Formula; Space group; Method; Result; observed
Hg3(AsO4)I; R3; HSE06+D3; "computed smallest direct gap 2.85 eV; density ρ 9.11 g cm⁻³; energy above the lowest-energy combination of other phases 52 meV per atom"; -
monoclinic U4BC3; C2/m; DFT-r2SCAN; min(E_non-FM) − EFM -29 meV per magnetic atom; -
Cr2VS4; C2/m; r²SCAN+rVV10; heat of formation -1.2 eV/atom; -
hexagonal CaAuSb; P63mc; DFT-r2SCAN; average volume per atom 25 A^3/atom; CaAuSb (P63/mmc): volume 23.85 Å³/atom (diffraction)